Calculated properties

When neutral V_{Zr} (site 1 of 2) in GeO8TiZr2 (#1) (calculated in a cell of 36 atoms) is calculated with r2SCAN meta-GGA, the net magnetic moment of the simulation cell (spin only) is 4 Bohr magnetons and the largest atomic spin magnetic moment is 1.126 Bohr magnetons.
We ran GAM on Sn_{Co} in strontium cobalt niobium oxide (Sr2CoNbO6) (#225) (sublattice concentration 1/4) (remark: doubtful: the cells may be in different spin or electronic states, so their differences needn't come from the stated change) and found that its net magnetic moment of the simulation cell (spin only) is 11 Bohr magnetons.
We ran r2SCAN meta-GGA on neutral V_{H} in cesium hydride (CsH) (#187) (calculated in a cell of 36 atoms) and found that its net magnetic moment of the simulation cell (spin only) is 1 Bohr magnetons and its largest atomic spin magnetic moment is 0.018 Bohr magnetons.
When Sb_{V} in trirutile O6Ta2V (sublattice concentration 1/4) is calculated with DFT (PBEsol) (remark: not the ground state; doubtful: the moment doesn't fit the electron count, so bands are partly filled on this k-mesh), the net magnetic moment of the simulation cell (spin only) is 8.984 Bohr magnetons and the largest atomic spin magnetic moment is 1.959 Bohr magnetons.
We ran r2SCAN meta-GGA on neutral V_{P} (next to 4 Ga) in ordered Ga0.75Al0.25P (#24) (calculated in a cell of 32 atoms) (remark: doubtful) and found that its net magnetic moment of the simulation cell (spin only) is 0.926 Bohr magnetons.
We ran r2SCAN meta-GGA on Pd substituting for Sb (3-fold site) in stibnite Sb2S3 (Pnma) (1 in 16) (remark: doubtful: the moment doesn't fit the electron count, so bands are partly filled on this k-mesh) and found that its net magnetic moment of the simulation cell (spin only) is 0.810 Bohr magnetons and its largest atomic spin magnetic moment is 0.088 Bohr magnetons.
We ran DFT (PBEsol) on Co_{Tl} in sodium lanthanum thallium telluride (NaLa2TlTe4) (#10) (sublattice concentration 1/4) and found that its net magnetic moment of the simulation cell (spin only) is 2 Bohr magnetons and its largest atomic spin magnetic moment is 1.643 Bohr magnetons.
We ran DFT (PBEsol) on Hg_{Al} (site 3 of 6) in Mn-Cu-Al compound MnCu3Al6 (#156) (sublattice concentration 1/24) (remark: doubtful) and found that its net magnetic moment of the simulation cell (spin only) is 5.85 Bohr magnetons.
We ran r2SCAN meta-GGA on Cu_{Si} (site 2 of 3) in orthorhombic BaSi2 (sublattice concentration 1/16) (remark: doubtful) and found that its net magnetic moment of the simulation cell (spin only) is 0.424 Bohr magnetons and its largest atomic spin magnetic moment is 0.032 Bohr magnetons.
When neutral He_{i} in lithium strontium copper fluoride (LiSrCuF6) (#149) (calculated in a cell of 27 atoms) is calculated with r2SCAN meta-GGA, the net magnetic moment of the simulation cell (spin only) is 6 Bohr magnetons and the largest atomic spin magnetic moment is 1.240 Bohr magnetons.
When neutral V_{Li} (site 2 of 3) in lithium copper oxide (Li5CuO4) (#12) (calculated in a cell of 40 atoms) is calculated with DFT (PBEsol), the net magnetic moment of the simulation cell (spin only) is 1 Bohr magnetons and the largest atomic spin magnetic moment is 0.145 Bohr magnetons.
We ran r2SCAN meta-GGA on Pb substituting for Sc (5-fold site) in Sc2Zn2O5 (R3m) (1 in 8) and found that its net magnetic moment of the simulation cell (spin only) is 0.998 Bohr magnetons and its largest atomic spin magnetic moment is 0.216 Bohr magnetons.
We ran DFT (PBEsol) on Cu_{Mg} in ordered Mg0.5Cd0.5S (#115) (sublattice concentration 1/8) and found that its net magnetic moment of the simulation cell (spin only) is 1 Bohr magnetons and its largest atomic spin magnetic moment is 0.347 Bohr magnetons.
We ran r2SCAN+rVV10 on P_{Zn} in kesterite Cu2GeS4Zn (#82) (sublattice concentration 1/5) and found that its net magnetic moment of the simulation cell (spin only) is 1 Bohr magnetons and its largest atomic spin magnetic moment is 0.285 Bohr magnetons.
We ran GAM on neutral Fe_{Ca} in double perovskite Ca2FeO6Sb (calculated in a cell of 40 atoms) (remark: not the ground state) and found that its net magnetic moment of the simulation cell (spin only) is 24 Bohr magnetons and its largest atomic spin magnetic moment is 4.014 Bohr magnetons.
We ran LDA+U on a neutral Mn-on-S antisite in BaMnS2O8 (P321) (36-atom cell) and found that its net magnetic moment of the simulation cell (spin only) is 16 Bohr magnetons and its largest atomic spin magnetic moment is 4.458 Bohr magnetons.
When Re substituting for Ga in hexagonal InGaO3 (P63/mmc) (25% Re) is calculated with revM06 (remark: doubtful: the moment doesn't fit the electron count, so bands are partly filled on this k-mesh), the net magnetic moment of the simulation cell (spin only) is 0.625 Bohr magnetons and the largest atomic spin magnetic moment is 0.509 Bohr magnetons.
When K_{Ba} in BaCF2MnO3 (#176) (sublattice concentration 1/6) is calculated with r2SCAN+rVV10, the net magnetic moment of the simulation cell (spin only) is 29 Bohr magnetons and the largest atomic spin magnetic moment is 4.116 Bohr magnetons.
When In_{Zn} in pyrite-type O2Zn (sublattice concentration 1/16) is calculated with r2SCAN+D4, the net magnetic moment of the simulation cell (spin only) is 1 Bohr magnetons and the largest atomic spin magnetic moment is 0.462 Bohr magnetons.
We ran r2SCAN meta-GGA on Ge substituting for P in GaAlPAs (P3m1) (1 in 9) (remark: doubtful) and found that its net magnetic moment of the simulation cell (spin only) is 0.236 Bohr magnetons and its largest atomic spin magnetic moment is 0.030 Bohr magnetons.
We ran DFT-LDA on Re_{Ge} in As2GeTe4 (#166) (sublattice concentration 1/4) and found that its net magnetic moment of the simulation cell (spin only) is 1.001 Bohr magnetons and its largest atomic spin magnetic moment is 0.692 Bohr magnetons.
We ran DFT-LDA on neutral V_{Sb} (5-fold site) in a sheet of BiGaSb2Se6 (calculated in a cell of 20 atoms) and found that its net magnetic moment of the simulation cell (spin only) is 1 Bohr magnetons and its largest atomic spin magnetic moment is 0.237 Bohr magnetons.
We ran r2SCAN+rVV10 on neutral V_{P} in BrLi6O5P (#216) (calculated in a cell of 52 atoms) and found that its net magnetic moment of the simulation cell (spin only) is 5 Bohr magnetons and its largest atomic spin magnetic moment is 1.032 Bohr magnetons.
We ran DFT-LDA on As_{Se} (4-fold site) in calcium yttrium selenide (CaY2Se4) (#10) (sublattice concentration 1/16) and found that its net magnetic moment of the simulation cell (spin only) is 0.953 Bohr magnetons and its largest atomic spin magnetic moment is 0.253 Bohr magnetons.
We ran vdW-DF2 on a neutral As interstitial in In2Al2AsSb3 (P1) (32-atom cell) and found that its net magnetic moment of the simulation cell (spin only) is 1 Bohr magnetons and its largest atomic spin magnetic moment is 0.190 Bohr magnetons.
We ran HSE06 hybrid DFT on Cd_{In} in Ni-In compound Ni3In (#194) (sublattice concentration 1/6) (remark: doubtful) and found that its net magnetic moment of the simulation cell (spin only) is 12.37 Bohr magnetons.
We ran r2SCAN meta-GGA on neutral V_{Al} in Al2Cs2O9P2 (#2) (calculated in a cell of 45 atoms) and found that its net magnetic moment of the simulation cell (spin only) is 3 Bohr magnetons and its largest atomic spin magnetic moment is 0.781 Bohr magnetons.
We ran BLYP+D3 on O_{N} (site 2 of 3) in Al2As5Ga6N3 (#1) (sublattice concentration 1/6) (remark: doubtful) and found that its net magnetic moment of the simulation cell (spin only) is 0.007 Bohr magnetons and its largest atomic spin magnetic moment is 0.001 Bohr magnetons.
We ran WC on a vanadium-for-Si substitution in 3C-CSi (#216) (sublattice concentration 1/27) and found that its net magnetic moment of the simulation cell (spin only) is 0.993 Bohr magnetons and its largest atomic spin magnetic moment is 0.814 Bohr magnetons.
We ran DFT (PBEsol) on tetragonal BFe2 (#140) and found that its net magnetic moment of the simulation cell (spin only) is 25.99 Bohr magnetons and its largest atomic spin magnetic moment is 1.692 Bohr magnetons. Experiment gives it an ordered moment of 1.9 μB (tetragonal CuAl2-type, for Fe).
We ran DFT (PBEsol) on neutral V_{Al} (site 1 of 3) in Al3As3InP (#156) (calculated in a cell of 32 atoms) (remark: doubtful: the moment doesn't fit the electron count, so bands are partly filled on this k-mesh) and found that its net magnetic moment of the simulation cell (spin only) is 1.113 Bohr magnetons and its largest atomic spin magnetic moment is 0.226 Bohr magnetons.
When neutral V_{Sc} in yttrium scandium aluminum nitride (YSc2Al3N6) (#164) (calculated in a cell of 48 atoms) is calculated with SCAN+rVV10 (remark: doubtful: the moment doesn't fit the electron count, so bands are partly filled on this k-mesh), the net magnetic moment of the simulation cell (spin only) is 2.095 Bohr magnetons and the largest atomic spin magnetic moment is 0.295 Bohr magnetons.